At the PBE+D3(BJ) level, CaSe2 in I4/mmm (uniaxially strained by +2% along [001]) shows a length of lattice vector a of 3.903 Å, a c of 10.10 Å, a theoretical density of 4.275 g/cc, a mean distance to the closest neighbouring atom of 2.648 Å, a minimum distance from Se to its nearest neighbors of 2.462 Å and a longest Se bond length in the first coordination shell of 2.462 Å. At the DFT-r2SCAN level, magnesium tin nitride in R3m (at the lattice parameters of MgGeN2) (remark: without LO-TO splitting) shows an ω_max(Γ) of 785 cm⁻¹. At the optB88-vdW level, HfTi4Se10 in P-3m1 shows a density of states within about 0.4 eV of the Fermi energy of 0.271 states/eV per atom. At the DFT (LDA) level, GaRu3 in P63/mmc (remark: doubtful: the average over energy may be far from the value at the Fermi level itself, and can even change the other way) shows a density of states within about 0.2 eV of the Fermi energy of 1.489 states/eV per atom. At the DFT-r2SCAN level, an ultrathin sheet of NbTaPdSe6 (at the lattice parameters of PdTaNbS6) shows a vacuum work function of 5.1 eV. At the DFT-r2SCAN level, W3Nb2Ta in P2/m shows a density of states within about 0.4 eV of the Fermi energy of 0.684 states/eV per atom and an energy per atom referenced to the Amm2 atomic arrangement of -7.964 meV atom⁻¹. At the DFT-PBE level, SnBi2CaO6 in R-3 (+1.5% biaxial strain parallel to (0001)) shows a volume per atom of 16 A^3/atom. At the DFT-PBEsol level, SnCsClI2 in Pmmm (-0.5% biaxial strain parallel to (001)) shows an E_strain of 0.331 meV atom⁻¹ and an avg. in-plane stress (+ = tension) of -0.202 GPa. According to DFT-PBE, CuSbOS in R3m has a bulk modulus K of 71 GPa. At the DFT-PBE level, BaCuO2 in Cmcm shows a theoretical density of 5.622 g/cc, a mean distance to the closest neighbouring atom of 2.087 Å, a length of lattice vector a of 4.031 Å, a unit cell dimension b of 16.61 Å, a c of 4.108 Å and an average Ba-site bond length (7 nearest neighbors) of 2.811 Å. At the DFT-PBE level, Ba2SnTiO6 in P4/mmm shows an electron effective mass m* of 0.29 m_0. According to DFT-r2SCAN, Pd5Ca in P6/mmm has a volume per atom of 18 A^3/atom. In experiments on Pd5Ca (P6/mmm), the volume is 16.15 Å³/atom (diffraction). At the PET-OMat-S (machine-learned potential) level, Ru2YP2 in I4/mmm (uniaxially strained by +1% along [001]) shows a volume per atom of 16 A^3/atom. According to DFT-HSE06, an ultrathin sheet of GST-124 has an electron affinity χ of 4.0 eV. According to DFT-PBE, MgO in F-43m has a calculated band-gap energy of 3.5 eV. In experiments on MgO (Fm-3m), the band gap is 7.8 eV (direct). According to DFT-PBE, MnFe2 in C2/m has a calculated band-gap energy of 0.0 eV. At the PBE+D3(BJ) level, 1T-TiSe2 in P-3m1 shows a volume per atom of 20 A^3/atom. In the lab, it shows a volume of 21.80 Å³/atom (diffraction). According to DFT-PBE, InSbNi2O6 in R3 has a calculated band-gap energy of 0.3 eV. At the DFT-r2SCAN level, Hf2CN in P2/m shows a theoretical density of 13.28 g/cc, a mean distance to the closest neighbouring atom of 2.274 Å, a length of lattice vector a of 5.600 Å, a unit cell dimension b of 3.237 Å, a c of 7.923 Å and a lattice angle β of the conventional cell of 90.01 degrees. At the PET-OMat-S+D3(BJ) (machine-learned potential) level, indium sulphide in R-3m (+0.75% biaxial strain parallel to (0001)) shows an E_strain of 1.039 meV atom⁻¹ and an avg. in-plane stress (+ = tension) of 0.992 GPa. At the PBE+D3(BJ) level, MoHfS4 in Pm (-1% biaxial strain parallel to (001)) shows a volume per atom of 19 A^3/atom. At the DFT-PBEsol level, ordered W0.8Mo0.2N in P-6m2 (-0.8% biaxial strain parallel to (0001)) shows a length of lattice vector a of 2.824 Å, a c of 14.44 Å, a theoretical density of 15.01 g/cc, a mean distance to the closest neighbouring atom of 2.168 Å, a minimum distance from W to its nearest neighbors of 2.143 Å and a longest W bond length in the first coordination shell of 2.183 Å. At the DFT-PBEsol level, Al2Ga2InP5 in R3m (+3% biaxial strain parallel to (11-20)) shows a length of lattice vector a of 3.986 Å, a c of 49.52 Å, a theoretical density of 3.467 g/cc, a mean distance to the closest neighbouring atom of 2.411 Å, a minimum distance from P to its nearest neighbors of 2.399 Å and a longest P bond length in the first coordination shell of 2.595 Å. At the PW91 level, Y6ScInN8 in P2/m (remark: doubtful: it includes the strain energy of another functional's geometry) shows a formation energy of -1.5 eV per atom. At the DFT-r2SCAN level, ordered Zr0.25Ti0.75O2 in Cm (under 5 GPa) (remark: doubtful) shows a directionally averaged hole effective mass (harmonic mean) of 3.290 m_0. At the DFT-PBEsol level, VTaTi2O8 in Cmm2 shows a density of states within about 0.4 eV of the Fermi energy of 0.369 states/eV per atom, a spin polarization ratio near the Fermi energy of 81.66 % and a largest on-site spin moment of 1.229 μ_B. At the r2SCAN+D3(BJ) level, Ge2CO2 in I-4m2 (remark: doubtful) shows a directionally averaged hole effective mass (harmonic mean) of 0.666 m_0. At the DFT (LDA) level, Pb4SSe3 in Pmm2 (remark: doubtful) shows a volume per atom of 27 A^3/atom. At the DFT-PBEsol level, CuCs2F6 in Fm-3m (-4.5% equibiaxial strain in (001), other strain components zero) shows a spin polarization ratio near the Fermi energy of 99.68 %, a largest on-site spin moment of 0.459 μ_B and an avg. in-plane stress (+ = tension) of -2.394 GPa. At the DFT-PBEsol level, HfAl2BaO6 in Imm2 shows a volume per atom of 11 A^3/atom. At the DFT-PBEsol level, ordered Ta0.5Nb0.5C in P4/mmm (remark: without LO-TO splitting) shows an ω_max(Γ) of 612 cm⁻¹. At the PET-MAD-S 1.6+D3(BJ) (machine-learned potential) level, Zn2PI in R3m (under 1 GPa) shows a volume per atom of 24 A^3/atom.